DFT results

Crystal	Symmetry	Case	Method	Result	measured
VHfSi	P4/nmm, tetragonal	-	r²SCAN	elastic stiffness constant C33 359.9 GPa; elastic stiffness constant C44 118.3 GPa; Poisson's ratio (Voigt–Reuss–Hill average) 0.303	-
BaSnO3	R-3m	-	r²SCAN	elastic stiffness constant C33 240.0 GPa; elastic stiffness constant C44 21.56 GPa; Poisson's ratio (Voigt–Reuss–Hill average) 0.328; longitudinal acoustic velocity (polycrystalline average) 4.949 km s⁻¹; S-wave velocity of the polycrystalline material 2.506 km s⁻¹; Debye temperature derived from elastic moduli 335.9 K	BaSnO3 (Pm-3m): Poisson's ratio = 0.22 (ceramic, 298 K, 95% dense, derived from measured E and G), transverse speed of sound = 3.82 km/s (polycrystal, 95% dense, 295 K, ultrasonic pulse-echo); BaSnO3 (cubic, Pm-3m): longitudinal speed of sound = 6373 m/s (ceramic, ultrasonic pulse-echo), Debye temperature = 522 K (ceramic, from elastic constants)
SbBr3	P-31m	-	r2SCAN+rVV10	elastic stiffness constant C33 19.00 GPa; elastic stiffness constant C44 4.24 GPa; Poisson's ratio (Voigt–Reuss–Hill average) 0.281	-
Nb2Au4Cd3	P-3m1	-	GGA-PBEsol	elastic stiffness constant C33 203.6 GPa; elastic stiffness constant C44 31.74 GPa; Poisson's ratio (Voigt–Reuss–Hill average) 0.391; longitudinal acoustic velocity (polycrystalline average) 3.742 km s⁻¹; S-wave velocity of the polycrystalline material 1.582 km s⁻¹; Debye temperature derived from elastic moduli 203.1 K	-
AuPdSb₄	P4/mmm, tetragonal	-	r²SCAN	elastic stiffness constant C33 117.3 GPa; elastic stiffness constant C44 5.92 GPa; Poisson's ratio (Voigt–Reuss–Hill average) 0.444; longitudinal acoustic velocity (polycrystalline average) 3.387 km s⁻¹; S-wave velocity of the polycrystalline material 1.080 km s⁻¹; Debye temperature derived from elastic moduli 124.8 K	-
NiCoCaSi₂	P4₂/mmc, tetragonal	-	GGA-PBEsol	elastic stiffness constant C33 198.4 GPa; elastic stiffness constant C44 85.69 GPa; Poisson's ratio (Voigt–Reuss–Hill average) 0.268; longitudinal acoustic velocity (polycrystalline average) 6.531 km s⁻¹; S-wave velocity of the polycrystalline material 3.679 km s⁻¹; Debye temperature derived from elastic moduli 497.9 K	-
Zn₃MgC₄N₈	R3̄m, rhombohedral	-	BEEF-vdW	elastic stiffness constant C33 358.2 GPa; elastic stiffness constant C44 14.18 GPa; Poisson's ratio (Voigt–Reuss–Hill average) 0.351	-
SbSeI	P6₃mc, hexagonal	-	HSE06+D3	elastic stiffness constant C33 18.52 GPa; elastic stiffness constant C44 4.46 GPa; Poisson's ratio (Voigt–Reuss–Hill average) 0.282	-
LaAsO₄	I4₁/amd, tetragonal	-	r²SCAN	elastic stiffness constant C33 271.8 GPa; elastic stiffness constant C44 42.34 GPa; Poisson's ratio (Voigt–Reuss–Hill average) 0.359; longitudinal acoustic velocity (polycrystalline average) 5.737 km s⁻¹; S-wave velocity of the polycrystalline material 2.693 km s⁻¹; Debye temperature derived from elastic moduli 365.9 K	-
Zr₂CuSb₃	P4̄m2, tetragonal	-	r²SCAN	elastic stiffness constant C33 165.5 GPa; elastic stiffness constant C44 37.40 GPa; Poisson's ratio (Voigt–Reuss–Hill average) 0.285; longitudinal acoustic velocity (polycrystalline average) 4.621 km s⁻¹; S-wave velocity of the polycrystalline material 2.532 km s⁻¹; Debye temperature derived from elastic moduli 299.1 K	-
GaCoMg	P4/nmm, tetragonal	-	r²SCAN	elastic stiffness constant C33 140.6 GPa; elastic stiffness constant C44 24.37 GPa; Poisson's ratio (Voigt–Reuss–Hill average) 0.295; longitudinal acoustic velocity (polycrystalline average) 4.983 km s⁻¹; S-wave velocity of the polycrystalline material 2.686 km s⁻¹; Debye temperature derived from elastic moduli 356.9 K	-
Au2Pt7	P-31m	-	LDA	elastic stiffness constant C33 398.1 GPa; elastic stiffness constant C44 40.16 GPa; Poisson's ratio (Voigt–Reuss–Hill average) 0.402; longitudinal acoustic velocity (polycrystalline average) 4.101 km s⁻¹; S-wave velocity of the polycrystalline material 1.664 km s⁻¹; Debye temperature derived from elastic moduli 226.5 K	-
Sb2S2Se	R-3m	-	HSE06+D3	elastic stiffness constant C33 25.05 GPa; elastic stiffness constant C44 9.58 GPa; Poisson's ratio (Voigt–Reuss–Hill average) 0.251	-
InAu₂Gd₂	P4/mbm, tetragonal	-	r²SCAN	elastic stiffness constant C33 116.3 GPa; elastic stiffness constant C44 45.83 GPa; highest spin moment of any atom 7.172 μ_B; Poisson's ratio (Voigt–Reuss–Hill average) 0.313; longitudinal acoustic velocity (polycrystalline average) 3.438 km s⁻¹; S-wave velocity of the polycrystalline material 1.794 km s⁻¹	-
CaInI3	R3m	-	r²SCAN	elastic stiffness constant C33 19.66 GPa; elastic stiffness constant C44 9.68 GPa; Poisson's ratio (Voigt–Reuss–Hill average) 0.288; longitudinal acoustic velocity (polycrystalline average) 2.496 km s⁻¹; S-wave velocity of the polycrystalline material 1.362 km s⁻¹; Debye temperature derived from elastic moduli 124.7 K	-
MgZrRuRh	P-42m	-	GGA-PBEsol	elastic stiffness constant C33 261.7 GPa; elastic stiffness constant C44 69.72 GPa; Poisson's ratio (Voigt–Reuss–Hill average) 0.303; longitudinal acoustic velocity (polycrystalline average) 5.582 km s⁻¹; S-wave velocity of the polycrystalline material 2.970 km s⁻¹; Debye temperature derived from elastic moduli 393.8 K	-
PbMoTiC	P6₃mc, hexagonal	-	GGA-PBEsol	elastic stiffness constant C33 227.3 GPa; elastic stiffness constant C44 74.56 GPa; Poisson's ratio (Voigt–Reuss–Hill average) 0.275; longitudinal acoustic velocity (polycrystalline average) 4.838 km s⁻¹; S-wave velocity of the polycrystalline material 2.695 km s⁻¹; Debye temperature derived from elastic moduli 360.9 K	-
WTl₄O₅	I4, tetragonal	-	GGA-PBEsol	elastic stiffness constant C33 86.07 GPa; elastic stiffness constant C44 30.95 GPa; Poisson's ratio (Voigt–Reuss–Hill average) 0.294; longitudinal acoustic velocity (polycrystalline average) 2.780 km s⁻¹; S-wave velocity of the polycrystalline material 1.501 km s⁻¹; Debye temperature derived from elastic moduli 191.6 K	-
Hf₄Si₂CN	P3̄m1, trigonal	-	HSE12s	elastic stiffness constant C33 340.3 GPa; elastic stiffness constant C44 151.8 GPa; Poisson's ratio (Voigt–Reuss–Hill average) 0.240; longitudinal acoustic velocity (polycrystalline average) 5.566 km s⁻¹; S-wave velocity of the polycrystalline material 3.256 km s⁻¹; Debye temperature derived from elastic moduli 435.0 K	-
InGa2Al3As6	R3	-	r²SCAN	elastic stiffness constant C33 153.9 GPa; elastic stiffness constant C44 34.10 GPa; Poisson's ratio (Voigt–Reuss–Hill average) 0.257; HV (empirical estimate) 6.309 GPa; longitudinal acoustic velocity (polycrystalline average) 5.274 km s⁻¹; S-wave velocity of the polycrystalline material 3.018 km s⁻¹	-
ReCoAs₂	P6₃/mmc, hexagonal	-	r²SCAN	elastic stiffness constant C33 331.6 GPa; elastic stiffness constant C44 135.0 GPa; Poisson's ratio (Voigt–Reuss–Hill average) 0.367	-
SnBa₂GeO₆	P4/mmm, tetragonal	-	GGA-PBEsol	elastic stiffness constant C33 277.9 GPa; elastic stiffness constant C44 112.9 GPa; Poisson's ratio (Voigt–Reuss–Hill average) 0.223; longitudinal acoustic velocity (polycrystalline average) 6.411 km s⁻¹; S-wave velocity of the polycrystalline material 3.827 km s⁻¹; Debye temperature derived from elastic moduli 536.4 K	-
Sn₂BiKO₆	R3, rhombohedral	-	HSE06	elastic stiffness constant C33 206.9 GPa; elastic stiffness constant C44 72.62 GPa; Poisson's ratio (Voigt–Reuss–Hill average) 0.268; longitudinal acoustic velocity (polycrystalline average) 5.657 km s⁻¹; S-wave velocity of the polycrystalline material 3.187 km s⁻¹; Debye temperature derived from elastic moduli 443.4 K	-
Pt₃YB₂	P6/mmm, hexagonal	-	GGA-PBEsol	elastic stiffness constant C33 347.0 GPa; elastic stiffness constant C44 97.32 GPa; Poisson's ratio (Voigt–Reuss–Hill average) 0.313; longitudinal acoustic velocity (polycrystalline average) 5.079 km s⁻¹; S-wave velocity of the polycrystalline material 2.649 km s⁻¹; Debye temperature derived from elastic moduli 367.6 K	-
Mg₃HgS₃Te	R3m, rhombohedral	-	r²SCAN	elastic stiffness constant C33 88.15 GPa; elastic stiffness constant C44 13.81 GPa; Poisson's ratio (Voigt–Reuss–Hill average) 0.352; longitudinal acoustic velocity (polycrystalline average) 4.322 km s⁻¹; S-wave velocity of the polycrystalline material 2.064 km s⁻¹; Debye temperature derived from elastic moduli 234.3 K	-
Ni2Al3	P-3m1	on the lattice of Rh2Al3	HSE06	elastic stiffness constant C33 185.8 GPa; elastic stiffness constant C44 74.25 GPa; Poisson's ratio (Voigt–Reuss–Hill average) 0.161; longitudinal acoustic velocity (polycrystalline average) 6.409 km s⁻¹; S-wave velocity of the polycrystalline material 4.074 km s⁻¹; Debye temperature derived from elastic moduli 538.9 K	-
CuPt₄Ir₃	P4/mmm, tetragonal	on the lattice of Co3Pt4Cu	r²SCAN	elastic stiffness constant C33 530.8 GPa; elastic stiffness constant C44 209.6 GPa; Poisson's ratio (Voigt–Reuss–Hill average) 0.337; longitudinal acoustic velocity (polycrystalline average) 5.345 km s⁻¹; S-wave velocity of the polycrystalline material 2.650 km s⁻¹; Debye temperature derived from elastic moduli 373.0 K	-
Cu₃AgNi₂	P4/mmm, tetragonal	-	GGA-PBEsol	elastic stiffness constant C33 182.3 GPa; elastic stiffness constant C44 100.2 GPa; Poisson's ratio (Voigt–Reuss–Hill average) 0.369; longitudinal acoustic velocity (polycrystalline average) 4.972 km s⁻¹; S-wave velocity of the polycrystalline material 2.268 km s⁻¹; Debye temperature derived from elastic moduli 333.5 K	-
AgScSeTe	R3m	-	GGA-PBEsol	elastic stiffness constant C33 53.66 GPa; elastic stiffness constant C44 26.39 GPa; Poisson's ratio (Voigt–Reuss–Hill average) 0.400; longitudinal acoustic velocity (polycrystalline average) 3.404 km s⁻¹; S-wave velocity of the polycrystalline material 1.392 km s⁻¹; Debye temperature derived from elastic moduli 162.0 K	-
Al₅Mo	R32, rhombohedral	-	GGA-PBEsol	elastic stiffness constant C33 284.1 GPa; elastic stiffness constant C44 99.69 GPa; Poisson's ratio (Voigt–Reuss–Hill average) 0.208; longitudinal acoustic velocity (polycrystalline average) 7.651 km s⁻¹; S-wave velocity of the polycrystalline material 4.645 km s⁻¹; Debye temperature derived from elastic moduli 617.4 K	-
Na2AgAuTe2	P-6m2	-	HSE06	elastic stiffness constant C33 23.84 GPa; elastic stiffness constant C44 5.95 GPa; Poisson's ratio (Voigt–Reuss–Hill average) 0.338; longitudinal acoustic velocity (polycrystalline average) 2.721 km s⁻¹; S-wave velocity of the polycrystalline material 1.347 km s⁻¹; Debye temperature derived from elastic moduli 150.1 K	-
SnGa₂Co₂	P3̄m1, trigonal	-	HSE06	elastic stiffness constant C33 299.9 GPa; elastic stiffness constant C44 50.06 GPa; Poisson's ratio (Voigt–Reuss–Hill average) 0.312; longitudinal acoustic velocity (polycrystalline average) 5.224 km s⁻¹; S-wave velocity of the polycrystalline material 2.728 km s⁻¹; Debye temperature derived from elastic moduli 371.6 K	-